| Crystal | Symmetry | System | Functional | Remark | Result | observed |
|---|---|---|---|---|---|---|
| thortveitite-type Mn₂V₂O₇ | - | (100) biaxial strain, ε = +2% | r2SCAN | - | maximum local spin moment 4.377 Bohr magnetons; E_strained − E_unstrained 4.878 meV/atom; mean biaxial stress (tension positive) 3.256 GPa | unstrained Mn2V2O7 (alpha, triclinic, P-1): ordered moment 5.19 μB (single crystal, for Mn, 4 K, single-crystal neutron diffraction refinement) |
| WReSe₂Te₂ | P-6m2, No. 187 | - | LDA | - | calculated energy band gap 0.00 eV | - |
| HfSiC₂ | P6₃mc, No. 186 | (0001) biaxial strain, ε = +1.5% | LDA | - | average volume per atom 13.0 Å³ per atom | - |
| W₂Re₂SSe₇ | P3m1, No. 156 | - | r2SCAN+D3(BJ) | - | formation energy -0.41 eV per atom | - |
| Fe2Co3Cu3 | P4mm | - | PBE | - | average volume per atom 11.6 Å³ per atom | - |
| Al₃PAs₂ | I-4m2, No. 119 | - | r2SCAN | - | directionally averaged hole effective mass (harmonic mean) 0.298 m_e | - |
| InGaAl₂O₆ | R3, No. 146 | - | HSE06@PBE | - | calculated energy band gap 4.48 eV | - |
| SnTiN₂ | Ima2, No. 46 | - | PBEsol | - | density 5.453 g/cc; mean nearest-neighbor separation 1.996 Å; a 5.830 Å; b-axis lattice constant 7.861 Å; unit-cell parameter c 5.172 Å; ⟨d⟩ from the Ti site to its 4 NNs 1.927 Å | - |
| ZnSiN₂ | R3m, No. 160 | - | PBE | - | density 4.678 g/cc; mean nearest-neighbor separation 1.790 Å; a 3.086 Å; unit-cell parameter c 15.69 Å; ⟨d⟩ from the Si site to its 4 NNs 1.835 Å | - |
| ScBN₂ | P4/mmm, No. 123 | - | LDA | without LO-TO splitting | highest optical phonon frequency at Γ 745 cm⁻¹ | - |
| HfTi₃Si₄ | Pmma, No. 51 | - | PBEsol | - | N(E) within ~0.4 eV of E_F 0.557 states/eV per atom | - |
| ScIn₂GaO₆ | R3, No. 146 | (0001) biaxial strain, ε = -3.6% | PBE | - | lattice strain perpendicular to the (0001) planes 3.422 % | - |
| ZrNi₃ | Pm-3m, No. 221 | - | LDA | without LO-TO splitting | highest optical phonon frequency at Γ 261 cm⁻¹ | - |
| V₃MoO₆ | R3, No. 146 | uniaxially strained by +1.2% along [0001] | PET-OMat-S (machine-learned potential) | doubtful: it relaxed to a cell whose proportions differ from the given one's by over 8% | E_strained − E_unstrained 0.797 meV/atom; σ_uniaxial (tensile > 0) 1.951 GPa | - |
| Al₂NAs | Pmn2₁, No. 31 | - | LDA | without LO-TO splitting | highest optical phonon frequency at Γ 660 cm⁻¹ | - |
| Mg3ZnO4 | P21/m | - | PBE | - | formation energy -2.37 eV per atom | - |
| In₂Ga₂SSe₃ | P3m1, No. 156 | (0001) biaxial strain, ε = -1% | PET-MAD-S 1.6+D3(BJ) (machine-learned potential) | - | E_strained − E_unstrained 1.692 meV/atom; mean biaxial stress (tension positive) -1.066 GPa | - |
| Ir2Au2Ga3Al3 | Pm | +1.6% uniaxial strain along [001], other dimensions held | LDA | - | N(E) within ~0.2 eV of E_F 0.221 states/eV per atom; E_strained − E_unstrained 2.863 meV/atom; σ_uniaxial (tensile > 0) 3.618 GPa | - |
| Na₂V₂CrO₇ | P-42₁m, No. 113 | - | PBE+U | - | a 8.814 Å; unit-cell parameter c 5.062 Å | - |
| Zr₃C₂ | P6₃/mmc, No. 194 | - | r2SCAN | - | average volume per atom 15.9 Å³ per atom | - |
| FeNiBr₄ | - | sheet | WC | - | N(E) within ~0.2 eV of E_F 1.218 states/eV per atom; spin polarisation of the electronic states near the Fermi level -37.25 %; maximum local spin moment 3.503 Bohr magnetons | - |
| MgAl | R-3m, No. 166 | uniaxially strained by +1% along [1-100] | PBEsol | - | strain averaged over the two transverse directions -0.213 % | - |
| Nb₆CN₅ | C2/m, No. 12 | - | PET-OMAD-S (machine-learned potential) | - | average volume per atom 10.7 Å³ per atom | - |
| TaVSe₅ | Pm, No. 6 | at the lattice parameters of TaNbSe₅ | TPSS | - | magnetic moment per atom 0.28 μ_B/atom | - |
| cubic Laves phase LaAl₂ | Fd-3m, No. 227 | 3 GPa | PBEsol | - | lowest q = 0 optical phonon frequency ν_opt (minus sign if imaginary) 110.6 cm⁻¹ | - |
| Sc3CoB2C2 | Imm2 | - | PBEsol | - | largest Co–ligand distance in the first coordination shell 2.079 Å | - |
| In₂GaP₂As | Imm2, No. 44 | - | PBE0@PBE | - | calculated energy band gap 1.90 eV | - |
| Rb₄KNaAu₂O₂ | P4/mmm, No. 123 | (001) biaxial strain, ε = -1.5% | PBEsol | - | a 5.467 Å; unit-cell parameter c 9.659 Å; density 4.773 g/cc; mean nearest-neighbor separation 2.753 Å; d_min(K–first shell) 2.597 Å; largest K–ligand distance in the first coordination shell 2.597 Å | - |
| TiSi₂O₆ | C2/c, No. 15 | - | MACE-MPA-0 (machine-learned potential) | - | average volume per atom 12.1 Å³ per atom | - |
| Zr₂TiN | P6₃/mmc, No. 194 | - | MACE-MPA-0 (machine-learned potential) | - | average volume per atom 17.0 Å³ per atom | - |
| WMoS₄ | - | sheet | PBEsol | without LO-TO splitting | highest optical phonon frequency at Γ 460 cm⁻¹ | - |
| C40 CrSi₂ | P6₂22, No. 180 | 3 GPa | optB88-vdW | - | lowest q = 0 optical phonon frequency ν_opt (minus sign if imaginary) 210.5 cm⁻¹ | - |